Simulation summary

Au3SbSe4 [I-42m] by r²SCAN+SOC => density of states within about 0.2 eV of the Fermi level 0.399 states/eV per atom
B2 TiRu [Pm-3m], -4.5% uniaxial strain along [111], other dimensions held by GGA-PBEsol => density of states within about 0.2 eV of the Fermi level 0.252 states/eV per atom, mean Fermi velocity 7.668 10⁵ m/s, energy relative to the unstrained cell 35.69 meV/atom, uniaxial stress, positive in tension -19.15 GPa
delta′-Ti2N [I41/amd], -1% biaxial strain in the (100) plane by r²SCAN => lattice constant c 8.765 Å, density 4.898 g/cm³, mean distance to the nearest neighbour 2.036 Å, shortest distance from N to its first shell of neighbours 2.036 Å, longest distance from N to its first shell of neighbours 2.083 Å, strain normal to the (100) plane 0.608 % [experimental value: unstrained Ti2N (I41/amd): a = 4.149, c = 8.786 Å (powder neutron diffraction); unstrained Ti2N (P42/mnm): density = 4.913 g/cm³ (X-ray density)]
Ge9C [R3m] by r²SCAN => density of states within about 0.2 eV of the Fermi level 0.064 states/eV per atom
LiKTe [P6_3/mmc] by PET-OMAD-S (machine-learned potential) => bulk modulus 17 GPa
CaAuNiGe2 [I-4m2] by PET-OMat-S (machine-learned potential) => elastic constant C44 19.80 GPa, Poisson's ratio (Hill average) 0.373, longitudinal speed of sound in a polycrystal 3.713 km/s, transverse speed of sound in a polycrystal 1.671 km/s, elastic Debye temperature 210.6 K
NaKS [P6_3/mmc] by r²SCAN => hole mass (harmonic mean over directions) 0.832 m_e
Ta2CaO6 [C2/m] by SevenNet-l3i5 (machine-learned potential) => bulk modulus 95 GPa
Ca2Bi2O7 [C2/m] by GGA-PBEsol (remark: doubtful) => mean electronic relative permittivity 4.707, long-wavelength refractive index (mean over directions) 2.170
BeZn3S3Se [R3m] by LDA => calculated smallest direct gap 2.205 eV
Sr2AsI [R-3m], -1.5% uniaxial strain parallel to [1-100] by GW (G0W0 from r²SCAN) => calculated band gap 2.60 eV
HfTiSi [I4/mmm] by GGA-PBEsol (remark: without LO-TO splitting) => top optical phonon 354 cm⁻¹
Al5As3Sb2 [Imm2], (001) in-plane biaxial strain of +2% by TM => calculated band gap 0.72 eV
HfAl2SrO6 [R3] by GGA-PBEsol => bulk modulus 166 GPa
Cu3InPd2 [P4/mmm] by r²SCAN+SOC => density of states within about 0.2 eV of the Fermi level 0.298 states/eV per atom
La3N2S [P-3m1] by vdW-DF3-opt1 => density of states within about 0.2 eV of the Fermi level 0.234 states/eV per atom
NbAs [I41md] by rev-vdW-DF2 => calculated band gap 0.00 eV [experimental value: band gap = 0 eV (metallic, no gap)]
L21 Cu2ZnAl [Fm-3m] by OFR2 => volume 12.5 Å³ per atom
AlNiP [P-6m2], on the lattice of MgNiP by WC => net moment 0.00 μB per atom
F [R-3m], at 1 GPa by SevenNet-l3i5+D3(BJ) (machine-learned potential) (remark: without LO-TO splitting) => top optical phonon 829 cm⁻¹
SnZrCl6 [R-3], -0.8% uniaxial strain along [0001] by r²SCAN => calculated band gap 2.50 eV
BeS [P4_2/mnm], +1% uniaxial strain parallel to [001] by r²SCAN => volume 15.2 Å³ per atom
In4P3Sb [I-42m] by LDA => energy of formation -0.16 eV per atom
BaNi3 [R-3m], +1% uniaxial strain along [0001] by r²SCAN => mean transverse strain -0.082 %
GaAl2N3 [C222] by PET-OMAD-S (machine-learned potential) (remark: without LO-TO splitting) => top optical phonon 756 cm⁻¹
Te2Se [P63mc], at 6 GPa by CHGNet 0.3.0+D3(BJ) (machine-learned potential) => volume 24.6 Å³ per atom
WTe2 [R3m] by r²SCAN+rVV10 => volume 26.0 Å³ per atom
Sr5Ba3Si16 [Pm] by r²SCAN (remark: doubtful) => static permittivity 18.6
Ge3Se2S [P-1] by rVV10 (remark: doubtful: it relaxed to a cell whose proportions differ from the given one's by over 8%) => volume 24.5 Å³ per atom
AuCa3N [Pm-3m] by HSE => volume 22.6 Å³ per atom [experimental value: volume = 22.42 Å³/atom (diffraction)]
Zr2SSe3 [C2/m] by rVV10 (remark: without LO-TO splitting) => top optical phonon 289 cm⁻¹
DyGeTe3 [P-31m] by HSE06+D3(BJ) => volume 31.0 Å³ per atom